LiPtPd2 in P4/mmm; MS-PBEl; cell volume per atom: 14.0 Å^3/atom
HfZrTi2Nb4Ge4 in Amm2, at 8 GPa; DFT-PBEsol; cell volume per atom: 16.5 Å^3/atom
LaFe4Al8 in I4/mmm, tetragonal, spin-unpolarized; DFT-PBEsol; cell volume per atom: 14.5 Å^3/atom
CsCl-type TlBr in Pm-3m; DFT (LDA); cell volume per atom: 28.2 Å^3/atom; vs expt.: volume = 31.52 Å³/atom (diffraction)
Ti3Co2Cu in P4/mmm; DFT (LDA); cell volume per atom: 12.7 Å^3/atom
ordered CoS0.25Se0.5Te0.25 in C222, orthorhombic; PET-OMat-S (machine-learned potential); cell volume per atom: 17.4 Å^3/atom
Zr6AlCrO2 in Amm2, orthorhombic; DFT-r2SCAN; cell volume per atom: 16.9 Å^3/atom
CuAl2-type iron digermanide, +1.5% [001] uniaxial strain; DFT-PBEsol; cell volume per atom: 13.8 Å^3/atom
CoPt3Mn4 in C2/m; DFT-r2SCAN (remark: not the ground state); cell volume per atom: 14.6 Å^3/atom
Co4RuSi5 in P4/m, tetragonal; DFT-HSE06; cell volume per atom: 10.7 Å^3/atom
TiCo4Al3 in I4/mmm, at 12 GPa; DFT-PBEsol; cell volume per atom: 11.0 Å^3/atom
Zr6SiP2 in P-62m, hexagonal; BEEF-vdW; cell volume per atom: 19.1 Å^3/atom
ZrVMo2N4 in P2/m, P2/m order with 67% unlike pairs; PET-OMAD-S (machine-learned potential); cell volume per atom: 10.0 Å^3/atom
VSiP in P4/nmm, tetragonal; DFT-PBEsol; cell volume per atom: 13.0 Å^3/atom
Sn6TeSe in Pmm2, -0.8% biaxial strain in the (010) plane; DFT-PBEsol; cell volume per atom: 27.3 Å^3/atom
B2 ruthenium aluminide; LAK; cell volume per atom: 13.6 Å^3/atom; vs expt.: volume = 13.39 Å³/atom (diffraction)
γ-Cu3Sn, P = 12 GPa; DFT-r2SCAN; cell volume per atom: 13.0 Å^3/atom; vs expt.: Cu3Sn (Cmcm) at ambient pressure: volume = 14.28 Å³/atom (293 K, diffraction)
Cu3Se2 in R32, rhombohedral, P = 8 GPa; HISS; cell volume per atom: 15.6 Å^3/atom; vs expt.: Cu3Se2 (P-421m) at ambient pressure: volume = 17.56 Å³/atom (diffraction)
Ga8NAs4Sb3 in R3m, rhombohedral; DFT-PBEsol; cell volume per atom: 23.4 Å^3/atom
In7GaP2As6 in Pmm2; GAM; cell volume per atom: 29.0 Å^3/atom
W2ZrS5Te in P3m1, trigonal; DFT (LDA); cell volume per atom: 19.3 Å^3/atom
Ta2Nb4As3P3 in Cm, monoclinic; DFT-PBEsol; cell volume per atom: 16.3 Å^3/atom
ordered Mo0.5W0.5Ir3Ge4 in R3, rhombohedral, P = 8 GPa; SevenNet-l3i5 (machine-learned potential); cell volume per atom: 14.5 Å^3/atom
1T-phase tungsten diselenide; GFN1-xTB (tight binding); cell volume per atom: 18.1 Å^3/atom; vs expt.: WSe2 (P63/mmc): volume = 20.26 Å³/atom (diffraction)